{"formula": "PdPt3Si4", "sg": "Pm, No. 6", "case": "-2.4% (001) biaxial strain", "xc": "GGA-PBE", "calculated band gap E_g [eV]": 0.00}
{"formula": "SnGe3TeSe3", "sg": "Pm, No. 6", "xc": "HSE06@PBE", "calculated band gap E_g [eV]": 1.04}
{"formula": "W2S3Se", "case": "two-dimensional (2D) nanosheet, ε_biax = +1.5% in plane", "xc": "GGA-PBEsol", "calculated band gap E_g [eV]": 1.64}
{"formula": "anatase TiO2", "case": "+1% (110) biaxial strain", "xc": "revPBE", "calculated band gap E_g [eV]": 2.19, "measured": "unstrained TiO2 (anatase, I41/amd): band gap = 3.15 eV"}
{"formula": "ZrHfO4", "sg": "P21/c, No. 14", "case": "-3% (001) biaxial strain", "xc": "GGA-PBEsol", "calculated band gap E_g [eV]": 3.67}
{"formula": "Ge2ZrTiO6", "sg": "I4mm, No. 107", "xc": "WC", "calculated band gap E_g [eV]": 1.50}
{"formula": "ZrHfGe2O8", "sg": "P2, No. 3", "xc": "GGA-PBEsol", "calculated band gap E_g [eV]": 3.14}
{"formula": "TaNbVN3", "sg": "P3m1", "case": "at 6 GPa", "xc": "GGA-PBE", "calculated band gap E_g [eV]": 0.00}
{"formula": "NiMn", "sg": "R-3m, No. 166", "case": "constrained to the MoNi lattice", "xc": "GGA-PBEsol", "calculated band gap E_g [eV]": 0.00, "measured": "unstrained NiMn (L1_0, P4/mmm): band gap = 0 eV (a metal, no gap)"}
{"formula": "chalcopyrite SnZnAs2", "sg": "I-42d, No. 122", "case": "pressurized to 3 GPa", "xc": "GGA-PBE", "calculated band gap E_g [eV]": 0.00, "measured": "SnZnAs2 (I-42d) at ambient pressure: band gap = 0.75 eV"}
{"formula": "B2NP", "sg": "Amm2, No. 38", "xc": "HSEsol", "calculated band gap E_g [eV]": 1.78}
{"formula": "AlN", "case": "two-dimensional (2D) nanosheet", "xc": "HSE06@PBE", "calculated band gap E_g [eV]": 4.05}
{"formula": "Ga2MgSb2", "sg": "R-3m, No. 166", "xc": "r²SCAN", "calculated band gap E_g [eV]": 0.00}
{"formula": "Cd3Pd", "sg": "Pm-3m, No. 221", "case": "ε_[001] = -1.5%, uniaxial", "xc": "revTPSS", "calculated band gap E_g [eV]": 0.00}
{"formula": "SnSiO4", "sg": "P2, No. 3", "xc": "TPSS", "calculated band gap E_g [eV]": 2.93}
{"formula": "PdCo2Fe3", "sg": "Cmmm, No. 65", "xc": "rSCAN", "calculated band gap E_g [eV]": 0.00}
{"formula": "Zn2SSe", "sg": "P-4m2", "case": "+3% biaxial strain in the (100) plane, other dimensions held", "xc": "RPBE", "calculated band gap E_g [eV]": 1.48}
{"formula": "Sn2S3Se", "sg": "Cm, No. 8", "case": "Cm ordering, 38% unlike pairs", "xc": "DFT-LDA", "calculated band gap E_g [eV]": 0.63}
{"formula": "Sn2Pb3Ge5", "sg": "I-4m2", "xc": "GGA-PBE", "calculated band gap E_g [eV]": 0.00}
{"formula": "Ga4CdZnO8", "sg": "F-43m, No. 216", "case": "ε_biax = -4.5% in the (001) plane, all other strains zero", "xc": "HSE06@PBE", "calculated band gap E_g [eV]": 4.14}
{"formula": "AlGa3O6", "sg": "Cm, No. 8", "case": "+0.8% (001) biaxial strain", "xc": "HSE06@PBE", "calculated band gap E_g [eV]": 4.44, "measured": "Al0.5Ga1.5O3 (alloy, monoclinic beta, C2/m): band gap = 5.15 eV (film, XPS energy loss onset)"}
{"formula": "MoW3Te8", "sg": "P-6m2, No. 187", "xc": "rVV10", "calculated band gap E_g [eV]": 0.75}
{"formula": "vacancy-ordered double perovskite Rb2PdCl6", "sg": "Fm-3m", "xc": "GW (G0W0 from PBE)", "calculated band gap E_g [eV]": 3.59}
{"formula": "Ge4SSe2Te", "sg": "Pm, No. 6", "xc": "LAK", "calculated band gap E_g [eV]": 0.77}
{"formula": "GaIn3O6", "sg": "R3, No. 146", "xc": "GGA-PBEsol", "calculated band gap E_g [eV]": 1.07}
{"formula": "Ga2B2N3P", "sg": "Pmm2, No. 25", "case": "pressurized to 2 GPa", "xc": "PBE+D3(BJ)", "calculated band gap E_g [eV]": 0.00}
{"formula": "t-HfO2", "xc": "HSE06@PBE", "calculated band gap E_g [eV]": 6.45, "measured": "HfO2 (phase not stated): band gap = 5.65 eV (300 K)"}
{"formula": "InF3", "sg": "Pm-3m, No. 221", "xc": "HSE06@PBE", "calculated band gap E_g [eV]": 5.98, "measured": "InF3 (R-3c): band gap = 8.2 eV"}
{"formula": "Mo3ReS8", "sg": "Imm2", "case": "+5.4% shear strain between [001] and [010]", "xc": "PBE+D3(BJ)", "calculated band gap E_g [eV]": 0.00}
{"formula": "CrTiP", "sg": "P-62m, No. 189", "case": "pressurized to 5 GPa", "xc": "GGA-PBEsol", "calculated band gap E_g [eV]": 0.00}
{"formula": "AlIn5P6", "sg": "P-4m2, No. 115", "case": "ε_[001] = -2.4%, uniaxial", "xc": "HSE06@PBE", "calculated band gap E_g [eV]": 1.50}
{"formula": "CsMgF3", "sg": "Pm-3m", "xc": "HSE06@PBE", "calculated band gap E_g [eV]": 8.78}